- silicon-III: GGA-PBE mean atomic volume 18.5 Å³/atom; vs measured: volume = 18.26 Å³/atom (diffraction)
- Sr2MnFeO6 in No. 123, +1.6% biaxial strain in the (100) plane, other dimensions held: GGA-PBEsol (remark: doubtful) spin polarization around the Fermi energy 33.62 %